DFT results

At the MS2 level, Li3Sb (Fm-3m) (+0.8% biaxial strain in the (001) plane) shows a conduction-band effective mass of 0.36 m₀. According to DFT (PBEsol), yttrium scandium aluminum nitride (YScAlN<sub>3</sub>) (P3m1) has an elastic constant C<sub>33</sub> of 428.4 GPa, an elastic constant C<sub>44</sub> of 124.4 GPa, a ν (Hill average) of 0.249, a longitudinal sound velocity v<sub>l</sub> (polycrystalline) of 8.561 km s⁻¹, a S-wave velocity of the polycrystalline material of 4.951 km s⁻¹ and an elastic-constant Debye temperature T<sub>D</sub> of 730.5 K. At the DFT (PBEsol) level, Si<sub>3</sub>C (P-4m2) shows a bulk modulus K of 128 GPa. According to DFT (PBEsol), AlCu intermetallic (P6<sub>3</sub>/mmc) has an atomic volume of 13.2 Å³ per atom. In experiments on AlCu (C2/m), the volume is 14.03 Å³/atom (diffraction). At the DFT-LDA level, Heusler HfCu<sub>2</sub>Al (Fm-3m) shows a bulk modulus K of 160 GPa. According to DFT (PBEsol), B1 calcium monosulfide (at 4 gigapascals) has a static ε<sub>r</sub> of 10.7. As measured, CaS (Fm-3m) at ambient pressure has a static permittivity of 9.3. According to DFT (PBEsol), magnesium beryllium nitride (MgBe<sub>2</sub>N<sub>2</sub>) (P-3m1) (-1% uniaxial strain parallel to [0001]) has an atomic volume of 7.6 Å³ per atom. Measurements on unstrained MgBe2N2 (P-3m1) find a volume of 7.70 Å³/atom (diffraction). At the DFT-LDA level, TaAl<sub>5</sub> intermetallic (P6<sub>3</sub>22) shows a density of electronic states g(E) within roughly 0.4 eV on either side of the Fermi level of 0.527 states/eV per atom. According to DFT (PBEsol), Mo<sub>3</sub>Ni intermetallic (Pm-3m) has an a-axis lattice constant of 3.831 angstrom, a density of 10.24 g cm⁻³ and an average nearest-neighbor distance ⟨d<sub>NN</sub>⟩ of 2.709 angstrom. According to PET-MAD-S 1.6 (machine-learned potential), GaAl<sub>2</sub>N<sub>2</sub>As (I-4m2) (remark: without LO-TO splitting) has an ω<sub>max</sub>(Γ) of 626 cm⁻¹. At the DFT (PBEsol) level, sphalerite-type cadmium(II) telluride (at 2 gigapascals) shows a conduction-band effective mass of 0.06 m₀. Experimentally, CdTe (zincblende, F-43m) at ambient pressure has an electron mass of 0.1 m_e. At the optB88-vdW level, cristobalite-type boron orthophosphate (biaxial ε<sub>∥</sub> = +3%, (100) plane) shows an atomic volume of 11.0 Å³ per atom. When unstrained BPO4 (I-4) is measured, the volume is 10.38 Å³/atom (diffraction). At the DFT (PBEsol) level, Föppl-structure dilithium peroxide shows a frequency of the lowest Γ-point optical mode (negative values denote imaginary frequencies) of 134.4 cm⁻¹. At the WC level, beta′-AgCd shows a density of electronic states g(E) within roughly 0.2 eV on either side of the Fermi level of 0.250 states/eV per atom, an average electron speed at the Fermi level of 14.61 10⁵ m/s, a free-carrier plasma energy averaged over all directions of 9.249 eV and a directionally averaged resistivity–mean free path product of 8.854 10⁻¹⁶ Ω m². At the rigid-ion Morse (force field) level, Ruddlesden-Popper Sr2TiO4 (I4/mmm) (-1% uniaxial strain along [001]) shows an atomic volume of 13.8 Å³ per atom. Measurements on unstrained Sr2TiO4 (I4/mmm) find a volume of 13.58 Å³/atom (diffraction). At the PET-OMat-S (machine-learned potential) level, tantalum niobium carbide (TaNbC) (P3m1) shows a ΔH<sub>f</sub> of -0.57 eV/atom. At the r²SCAN+rVV10 level, BaAu2S2 (I4/mmm) shows a calculated bandgap of 0.18 eV. Experiment gives BaAu2S2 (I41/amd) a band gap of 2.49 eV. According to DFT (PBEsol), marcasite-type iron diselenide (Pnnm) (at 2 gigapascals) has an a-axis lattice constant of 4.702 angstrom, a b-axis length of 5.670 angstrom, a cell parameter along the c axis of 3.533 angstrom, a density of 7.539 g cm⁻³, an average nearest-neighbor distance ⟨d<sub>NN</sub>⟩ of 2.319 angstrom and a d<sub>min</sub>(Fe–first shell) of 2.319 angstrom. In experiments on FeSe2 (Pnnm), a = 4.801, b = 5.787, c = 3.586 Å (single crystal, on the paper's own axes). In experiments on FeSe2 (ferroselite, Pnnm) at ambient pressure, the density is 7.21 g/cm³. At the DFT (PBEsol) level, δ-hafnium(III) nitride (+1.6% uniaxial strain parallel to [110]) shows an atomic volume of 11.5 Å³ per atom. Experiment gives unstrained HfN (Fm-3m) a volume of 11.53 Å³/atom (diffraction). At the DFT (PBE) level, PbF2 (Fm-3m) (remark: doubtful) shows a hole effective mass m<sub>h</sub>* harmonically averaged over directions of 5.384 m₀. According to DFT (PBEsol), yttrium aluminum nitride (YAlN<sub>2</sub>) (P3m1) ((0001) in-plane biaxial strain of +2%, no out-of-plane cell relaxation) (remark: doubtful) has a hole effective mass m<sub>h</sub>* harmonically averaged over directions of 2.922 m₀. According to PET-OMAD-S (machine-learned potential), InGa2AlAs4 (I-42m) has an elastic constant C<sub>44</sub> of 42.35 GPa, a ν (Hill average) of 0.278, a Vickers hardness H<sub>V</sub> from an empirical formula of 4.816 GPa, a longitudinal sound velocity v<sub>l</sub> (polycrystalline) of 4.548 km s⁻¹, a S-wave velocity of the polycrystalline material of 2.523 km s⁻¹ and an elastic-constant Debye temperature T<sub>D</sub> of 289.8 K. At the DFT (PBEsol) level, dilithium cyanamide (I4/mmm) (remark: doubtful) shows a mean κ<sub>lat</sub> (T = 300 K) of 15.52 W/mK, a κ<sub>L</sub> along the c axis at 300 K of 13.33 W/mK and an orientation-averaged phonon thermal conductivity at 300 K for isotopically pure material of 15.79 W/mK. At the PET-MAD-S 1.6 (machine-learned potential) level, strontium zinc nitride (Sr<sub>2</sub>ZnN<sub>2</sub>) (I4/mmm) shows an atomic volume of 18.9 Å³ per atom. In the lab, it shows a volume of 19.24 Å³/atom (diffraction). At the PET-OMAD-S (machine-learned potential) level, B2 MgTl (Pm-3m) (remark: without LO-TO splitting) shows an ω<sub>max</sub>(Γ) of 151 cm⁻¹. At the HSE03 level, hafnium nickel germanide (HfNiGe) (F-43m) shows a calculated bandgap of 0.62 eV. According to DFT (PBEsol), cooperite (platinous sulfide) has a G<sub>H</sub> of 33.79 GPa, a Young's modulus E in the Hill approximation of 94.31 GPa, an elastic constant C<sub>11</sub> of 212.7 GPa, an elastic constant C<sub>12</sub> of 66.41 GPa and an elastic constant C<sub>13</sub> of 140.7 GPa. According to r2SCAN meta-GGA, rutile-type osmium(IV) oxide has a room-temperature resistivity of 19.2 micro-ohm cm. Experiment gives it a resistivity of 60 μΩ cm (single crystal, 300 K, approximate). At the DFT (PBE) level, niobium monophosphide (Cmcm) shows a density of electronic states g(E) within roughly 0.2 eV on either side of the Fermi level of 0.531 states/eV per atom and an average electron speed at the Fermi level of 4.357 10⁵ m/s. According to PET-OMAD-S (machine-learned potential), In (I4/mmm) (+0.5% biaxial strain in the (001) plane) (remark: doubtful) has a ΔE vs. the undeformed cell of 0.022 meV/atom and an average in-plane stress (σ<sub>xx</sub> + σ<sub>yy</sub>)/2 (tensile > 0) of 0.021 GPa. According to DFT (PBEsol), Li (Im-3m) has an atomic volume of 20.3 Å³ per atom. Experiment gives it a volume of 21.05 Å³/atom (20 K, diffraction). According to DFT (PBEsol), SiRuGe (P4/nmm) has a density of 7.448 g cm⁻³, an average nearest-neighbor distance ⟨d<sub>NN</sub>⟩ of 2.414 angstrom, an a-axis lattice constant of 4.095 angstrom, a cell parameter along the c axis of 5.366 angstrom and a mean Si-site bond distance (CN = 9) of 2.652 angstrom.